First-principles data

Q: What does DFT-r2SCAN give for PtCoAl3 (space group P21/m)?
A: The crystallographic density D_x is 7.593 g cm⁻³, the nearest-neighbor distance averaged over all atoms is 2.435 Å, the unit-cell parameter a is 5.046 Å, the lattice parameter b is 4.081 Å, the c-axis length is 7.115 Å and the lattice angle β of the conventional cell is 90.08 deg.

Task: estimate the PET-OMat-S (machine-learned potential) result for MgInVCl6 (space group P312).
Answer: elastic modulus C44 6.97 GPa, Poisson's ratio ν_H in the Hill approximation 0.305, longitudinal wave velocity of the polycrystalline aggregate 3.314 km/s, polycrystalline shear wave velocity 1.754 km/s and Debye temperature from elastic constants 192.7 K

Q: What does DFT-r2SCAN give for a neutral Cr vacancy defect in V3Cr2Al2 (space group R-3m) (28 atoms/cell) (remark: doubtful)?
A: The density of states N(E) averaged over approximately E_F ± 0.4 eV is 0.616 states/eV per atom, the spin polarization P close to the Fermi level is 11.96 %, the total magnetic moment per cell is 2.168 μB and the max. atomic spin moment m_s is 2.351 μB.

Task: estimate the PET-MAD-S 1.6 (machine-learned potential) result for ordered Ge0.375Sn0.375Si0.25 (space group Cm).
Answer: volume per atom 26.4 Å3/atom

Task: estimate the DFT-HSE06 result for benitoite-type BaSi4O9.
Answer: formation energy -2.98 eV atom⁻¹

Task: estimate the DFT-PBEsol result for Ca5As4P4 (space group C2/m).
Answer: formation energy -0.89 eV atom⁻¹

Task: estimate the DFT (LDA) result for a (101)-oriented surface of CuSn4 (space group P4/nbm) (6.4 Å thin film).
Answer: surface energy σ 0.67 J/m²

Q: What does PBEsol+DMFT give for a (110)-oriented surface of ordered Hf0.5Ti0.5Te2 (space group Imma) (5.5 Å thin film)?
A: The maximum dynamically screened moment of a d shell in the paramagnetic state is 0.056 μB and the largest equal-time local magnetic moment of any d shell is 1.533 μB.

Q: What does DFT-PBEsol give for L12 YbPd3?
A: The volume per atom is 16.5 Å3/atom.
Measurements on it find a volume of 17.04 Å³/atom (diffraction).

Task: estimate the DFT-PBEsol result for ScPtSn (space group P-62m).
Answer: formation energy -1.04 eV atom⁻¹

Q: What does MS0 give for a (101)-oriented surface of ordered Rb2S0.5Se0.5 (space group P4/mmm) (18.0 Å thin film)?
A: The ionization potential is 3.04 eV.

Task: estimate the DFT-HSE06 result for a (100)-oriented surface of Ra2MgF6 (space group I4/mmm) (6.1 Å thin film).
Answer: theoretical band-gap energy 7.26 eV

Q: What does DFT-PBEsol give for ST12 Si?
A: The strong optical absorption onset E_onset at 10 μm⁻¹ is 1.656 eV, the spectral reflectance at 589 nm is 61.36 %, the n(589 nm) is 7.041, the extinction coefficient at 589 nm is 2.869, the n(193 nm) is 0.659 and the extinction coefficient at 193 nm is 2.731.
When Si (Fd-3m) is measured, the refractive index is 3.42 (at 4000 nm).

Task: estimate the DFT (LDA) result for Cd substituting for Zn in Ag2ZnF5 (space group Cc) (on 1 of 4 sublattice sites) (remark: doubtful: the average over energy may be far from the value at the Fermi level itself, and can even change the other way).
Answer: density of states N(E) averaged over approximately E_F ± 0.4 eV 0.447 states/eV per atom

Task: estimate the DFT-r2SCAN result for a neutral Sc vacancy (9-fold site) in Sc3IrGa3 (space group C2/m) (42-atom cell).
Answer: average nearest-neighbor outward relaxation at the defect site -0.036 Å and displacement d_max of the most displaced host atom 0.216 Å

Q: What does BEEF-vdW give for neutral antisite Co on the Al sublattice (next to 3 Al, 12 Co and 1 Ti) in TiNbCo8Al2 (space group P3m1) (36 atoms per supercell, pure elements as reference) (remark: doubtful: it includes the strain energy of another functional's geometry)?
A: The energy of formation is 0.97 eV.